Calculated properties

BaP2O4H4 (Ccce) (-0.5% uniaxial strain along [001]) was studied in MACE-MPA-0+D3(BJ) (machine-learned potential), where its volume equals 13.7 Å3/atom. In experiments on unstrained BaP2O4H4 (Ccce), the volume is 13.64 Å³/atom (296 K, diffraction).
Within DFT-r2SCAN, Sc2FeZn4Ge2 (I4/mmm, no. 139) (in the Sc2FeAl4Ge2 lattice) is found to have a transverse sound velocity v_t of the polycrystalline aggregate of 2.818 km s⁻¹ and an elastic Debye temperature θ_D of 363.8 K.
Within HSEsol, In2BiTe (R-3m, no. 166) is found to have a computed VBM–CBM gap of 0.00 eV.
Ti3TaCu3 (R3m) was studied in SevenNet-0 (machine-learned potential), where its VRH shear modulus G equals 12.76 GPa, its polycrystalline Young's modulus (Hill) equals 37.02 GPa, its elastic stiffness c11 equals 135.7 GPa, its elastic stiffness c12 equals 110.0 GPa, its elastic stiffness c13 equals 112.3 GPa and its elastic stiffness c33 equals 192.3 GPa.